DFT results

| Formula | Space group | Case | measured | Functional | Remark | Result |
|---|---|---|---|---|---|---|
| triclinic InGa2AlO6 | P-1 | - | - | HSE06 | - | calculated band gap 4.2 eV |
| trigonal BaMg2O3 | P-3m1 | - | - | r²SCAN | - | bulk modulus 116 GPa |
| D03 Ti3Nb | - | - | - | r²SCAN, from the Fermi surface | - | mean plasma frequency 3.85 eV |
| tetragonal BeHgSi2P4 | I-4 | - | - | r²SCANh | - | electronic permittivity 9.80; lowest optical vibration at Γ 91 cm⁻¹; highest vibration at Γ, with the longitudinal shift 556 cm⁻¹ |
| rhombohedral ZnCoF6 | R-3 | - | - | r²SCAN | - | bulk modulus 30 GPa |
| trigonal CaZn2F6 | P-31m | - | - | r²SCAN | - | lattice thermal conductivity in its best direction at 300 K by the Boltzmann equation in r2SCAN 5.65 W/(m K) |
| rhombohedral Ba3Sc4O9 | R-3 | - | - | r²SCAN | - | shear modulus 67 GPa; Young's modulus 172 GPa |
| monoclinic AuAs2 | C2/c | - | - | r²SCAN | - | shear modulus 23 GPa; Young's modulus 61 GPa |
| orthorhombic BaTa6O16 | Amm2 | - | - | r²SCANh | without LO-TO splitting | highest zone-center phonon 908 cm⁻¹ |
| hexagonal K3ScSi2O7 | P63/mmc | - | - | PBE0 | - | calculated band gap 6.0 eV |
| MgZn3O4 | R3m | - | - | HSE06 | - | lattice thermal conductivity in its best direction at 300 K by the Boltzmann equation in HSE06 40.88 W/(m K) |
| triclinic MnTaO4 | P-1 | - | - | r²SCAN | without scattering by spins | lattice thermal conductivity along a at 300 K by the Boltzmann equation in r2SCAN 8.37 W/(m K); lattice thermal conductivity along b at 300 K by the Boltzmann equation in r2SCAN 9.67 W/(m K); lattice thermal conductivity along c at 300 K by the Boltzmann equation in r2SCAN 6.12 W/(m K); mean lattice thermal conductivity with one isotope of each element at 300 K by the Boltzmann equation in r2SCAN 8.19 W/(m K); lattice thermal conductivity in r2SCAN at 300 K in the best direction 10.80 W/(m K) |
| CaPd4Si3 | P21/m | - | - | r²SCAN | - | magnetic moment 0.0 μB per atom |
| Dy4Se3 | R-3m | - | - | r²SCAN+rVV10 | 4f moments left out | magnetic moment 0.0 μB per atom |
| orthorhombic K2ZnSe2 | Ibam | - | band gap 3.4 eV (powder, diffuse reflectance) | HSE06 | - | calculated band gap 3.3 eV |
| CdAlAsSe | R3m | temperature: 300, bands: hse06, carriers: electrons, doping: 19 | - | strained cells' levels (r²SCAN, without spin-orbit coupling) | - | electrons' deformation potential 5.6 eV |
| rhombohedral Y6WO12 | R-3 | - | - | r²SCAN+rVV10 | - | shear modulus 75 GPa; Young's modulus 195 GPa |
| monoclinic V8GaC4 | C2/m | - | - | phonons alone in r²SCAN, at 300 K | - | mean free path of electrons at 300 K in r2SCAN 2.1 nm |
| Al2VO5 | Cmcm | - | - | r²SCAN+U | the magnetic order is undecided | magnetic moment 0.1 μB per atom |
| rhombohedral MgNiF6 | R-3 | - | - | r²SCAN+U | - | share of the heat-carrying phonons' scattering that is by four-phonon collisions at 300 K by the Boltzmann equation in r2SCAN+U 10.5 % |
| orthorhombic V2B3 | Cmcm | - | - | phonons alone in r²SCAN, at 300 K | - | mean free path of electrons at 300 K in r2SCAN, with any correction for spin-orbit coupling 8.6 nm; phonon-limited resistivity at 300 K 13.00 μΩ cm |
| orthorhombic perovskite SrZrO3 | Pnma | - | formation enthalpy -1768 kJ/mol (orthorhombic perovskite, powder, 298.15 K, emf third-law analysis combined with binary oxide data) | r²SCANh | - | formation energy -3.6 eV per atom |
| monoclinic HfSe3 | P21/m | - | band gap 1.02 eV | HSE06 | - | calculated band gap 0.9 eV |
| Na2HfSi2O7 | P-1 | - | - | r²SCAN | - | magnetic moment 0.0 μB per atom |
| cubic antiperovskite Mg3SbN | - | carriers: holes | - | a thermal average over PBEsol's bands (fitted to HSE06's, with spin-orbit coupling) | - | holes' conductivity mass on HSE06's bands 0.349 mₑ |
| monoclinic RuAsTe | P21/c | - | - | strained cells' stresses (r²SCAN+rVV10) | - | longitudinal modulus, as AMSET was given it 263 GPa |
| tetragonal V5Mn4Ru | P4/mmm | - | - | r²SCAN | - | formation energy -0.2 eV per atom |
| orthorhombic Sr3CdO4 | Cmmm | - | - | r²SCAN | - | bulk modulus 102 GPa |
| Zr4Zn2O | Fd-3m | - | - | r²SCAN, from the optical spectrum | - | plasma energy of the free electrons 1.57 eV |
| LuCu4In | P63mc | (10-12) surface | - | r²SCAN | - | surface energy 1.6 J/m² |
| orthorhombic Ca3ZnSi2 | Pnma | - | - | r²SCAN | - | density 2.69 g/cm³; energy above competing phases 46 meV/atom; cohesive energy 3.34 eV/atom; states at Fermi level 0.33 per eV per atom |
| O3-type NaCrO2 | - | - | - | r²SCAN | - | shear modulus 91 GPa; Young's modulus 224 GPa |